Computed values

Formula & Symmetry & System & Theory & Result & observed \\
\hline
Pb$_4$Mg$_4$S$_7$Se & Cm & +1% (100) biaxial strain, out-of-plane dimension fixed & DFT (PBEsol) & electron band mass 0.57 m₀ & - \\
Pt3NiGe2Si2 & Pm & +2.4% biaxial strain in the (001) plane & DFT (PBE) & maximum first-shell bond length around nickel 3.161 Å; strain component in the direction normal to (001) -2.405 % & - \\
Zr3GeO8 & Cmmm & - & MACE-MPA-0+D3(BJ) (machine-learned potential) & atomic volume 12 Å3/atom & Zr3GeO8 (I-42m): volume 10.91 Å³/atom (diffraction) \\
Ga$_2$Se$_3$ & R$\bar{3}$c & external pressure of 0.5 GPa & DFT (PBEsol) & volumetric strain -0.650 % & - \\
ZrSiGe$_2$ & Amm2 & - & DFT (LDA) & atomic volume 20 Å3/atom & - \\
trigonal Cd6 S1 Se1 Te4 & P3, no. 143 & +1.2% uniaxial strain along [1-100] & PET-OMAD-S (machine-learned potential) & E$_{strained}$ − E$_{unstrained}$ 0.556 meV/atom; σ$_{uniaxial}$ (tensile > 0) 0.467 GPa & - \\
PbSc$_2$SnO$_6$ & P4/mmm & - & PBEsol+U & DOS within ~0.2 eV of E$_F$ 0.737 states/eV per atom & - \\
SnSi3C2Ge2 & Pm & - & PET-OMAD-S (machine-learned potential) & Hill-averaged shear modulus G$_H$ 54.51 GPa; VRH-averaged elastic modulus E 137.3 GPa & - \\
HfZrSi$_2$O$_8$ & I$\bar{4}$m2 & - & DFT (PBEsol) & calculated electronic band gap 4.8 eV & - \\
InGa2AlSe6 & Cm & - & DFT (PBEsol) & atomic volume 23 Å3/atom & - \\
ZrV$_3$Si$_8$ & C222 & with the lattice vectors of ZrTi$_3$Si$_8$ & DFT (PBE) & calculated electronic band gap 0.0 eV & - \\
Pb2TeSeO6 & Pm & -2% uniaxial strain along [010] & PBE0@PBE & calculated lowest direct band-gap energy E$_{dir}$ 4.442 eV & - \\